Computed values

Sr3HfTiO7 (I4mm), +1.5% uniaxial strain along [001]; MACE-MPA-0 (machine-learned potential); volume 14 Å3/atom
Pt3Cd3Ga2 (Pmm2); PET-MAD-S 1.6 (machine-learned potential); volume 18 Å3/atom
NiPtCuAl (F-43m); EAM (force field); volume 13 Å3/atom
Ga3PSb2 (P3m1); DFT (r2SCAN); volume 26 Å3/atom
In2GaAlS6 (R3), under 4 GPa pressure; DFT (PBE); volume 19 Å3/atom
1T-titanium(IV) selenide (P-3m1), (0001) in-plane biaxial strain of +1.6%; rev-vdW-DF2; volume 22 Å3/atom [measured: unstrained TiSe2 (P-3m1): volume = 21.80 Å³/atom (diffraction)]
Ga6P3As2Sb (Cm); BLYP+D3; volume 24 Å3/atom
Ca3ZnO4 (Pmm2); DFT (PBEsol); volume 15 Å3/atom
BVO4 (Cmmm), at 15 GPa; DFT (PBEsol); volume 7 Å3/atom
VMo3S8 (P-6m2); PBE+D3(BJ) (remark: doubtful); volume 17 Å3/atom
MgZnO2 (R-3m), [11-20] axis strained uniaxially by +3%; DFT-LDA; volume 9 Å3/atom
chalcopyrite magnesium silicon nitride (I-42d), [110] axis strained uniaxially by +1%; DFT (PBEsol); volume 11 Å3/atom
CoCuO4 (Amm2); DFT-LDA; volume 9 Å3/atom
Zr2CN (Fmmm); DFT (PBE); volume 13 Å3/atom
CoHg5O6 (P3m1); DFT (PBE); volume 17 Å3/atom
YAl4N5 (C2/m); r2SCAN+D3(BJ); volume 10 Å3/atom
AlCrO3 (R3c); MACE-MPA-0 (machine-learned potential); volume 10 Å3/atom
SnSi7 (Pm), (001) in-plane biaxial strain of -0.5%; PET-OMat-S (machine-learned potential); volume 22 Å3/atom
CuFeCr4S8 (F-43m); DFT (PBE) (remark: not the ground state); volume 17 Å3/atom [measured: volume = 17.36 Å³/atom (diffraction)]
trinickel boride (Pnma), under 12 GPa pressure; optB88-vdW; volume 9 Å3/atom [measured: Ni3B (Pnma) at ambient pressure: volume = 9.48 Å³/atom (293 K, diffraction)]
Ge3Si (P-3m1); DFT (r2SCAN); volume 22 Å3/atom
Pt7Si4 (Imm2), -0.5% biaxial strain in the (100) plane; DFT (PBEsol); volume 14 Å3/atom
In3PAsSb (Imm2); DFT (PBE); volume 31 Å3/atom
Ga3InAs4 (P-43m); DFT (PBEsol); volume 24 Å3/atom
rock-salt carborundum, (001) in-plane biaxial strain of +1%; GFN1-xTB (tight binding); volume 9 Å3/atom [measured: unstrained SiC (R3m): volume = 10.33 Å³/atom (diffraction)]
Mg3ZnO4 (P4/mmm); DFT (PBEsol); volume 9 Å3/atom
NbSe2F (P4/mmm); SevenNet-l3i5 (machine-learned potential); volume 26 Å3/atom
CaIn2Sn (P4/mmm); AM05; volume 26 Å3/atom
SiO2 (P6222); SevenNet-l3i5+D3(BJ) (machine-learned potential); volume 14 Å3/atom [measured: volume = 13.23 Å³/atom (diffraction)]
CoAu2Cu (C2/m), under 6 GPa pressure; CHGNet 0.3.0 (machine-learned potential); volume 15 Å3/atom
YIn2BN4 (Cm), under 6 GPa pressure; DFT (PBEsol); volume 12 Å3/atom
Ba2AuSbS4 (Pmmm); DFT (PBEsol); volume 28 Å3/atom